compound & symmetry & theory & atomic volume [Å³/atom] & experiment \\
\hline
RuGa2O6 & No. 12 & r²SCAN & 12.0 & - \\
Al2AgLiS4 & No. 82 & r2SCANh & 20.5 & - \\
Al5Be11Co10 & No. 123 & r²SCAN & 9.5 & - \\
SnInTe & No. 166 & r2SCAN+rVV10 & 35.8 & - \\
Cu5ScO4 & Pc & r²SCAN & 11.6 & - \\
ScMoN2 & P-4m2 & r²SCAN & 10.6 & - \\
VP2O6 & C2/c & r2SCAN+U & 12.3 & - \\
WMo2O7 & P63 & r2SCAN+rVV10 & 11.1 & - \\
V4SiAs4 & No. 11 & r2SCAN+rVV10 & 15.6 & - \\
BaRb2Te2O8 & No. 166 & r²SCAN & 18.7 & - \\
NiMnSc6 & No. 44 & r²SCAN & 20.8 & - \\
TaAlLa2O4N2 & No. 139 & HSE & 12.1 & - \\
VWN3 & Pmc21 & r²SCAN & 9.9 & - \\
Ba2Mg3O5 & Cmc21 & r²SCAN & 14.5 & - \\
Cu2RuTi2 & No. 139 & LDA & 13.0 & - \\
ZnCu3O4 & No. 115 & r²SCAN & 11.0 & - \\
Hg2La & No. 191 & r²SCAN & 26.5 & volume = 25.83 Å³/atom (diffraction) \\
MnSi2 & C2/m & r²SCAN & 11.8 & - \\
Ga2RhV & No. 123 & r²SCAN & 14.2 & - \\
GeTeSe4 & P21/c & r2SCAN+rVV10 & 27.9 & - \\
HgMoSe2 & P-6m2 & r2SCAN+rVV10 & 23.6 & - \\
Cu6B12O25 & No. 1 & r2SCAN+U & 8.9 & - \\
Sc4NbB4O3 & P-3m1 & r²SCAN & 10.3 & - \\
IrNiSr2O6 & No. 12 & r2SCAN+U & 12.2 & - \\
LaBa2F7 & No. 71 & PBE0 & 16.7 & - \\
Pt2SeS & No. 115 & HSE & 20.1 & - \\
PdScTe3 & P63/mmc & r2SCAN+rVV10 & 26.9 & - \\
ZrAgNS & No. 31 & r²SCAN & 17.5 & - \\
CrFeB2 & Pmc21 & GGA-PBEsol & 8.0 & - \\
Ba3RuP3 & P4/nmm & r²SCAN & 31.4 & - \\
NbBi3O5 & No. 2 & r2SCAN+rVV10 & 17.9 & - \\
Bi5MnLaCa3 & No. 129 & r²SCAN & 32.6 & - \\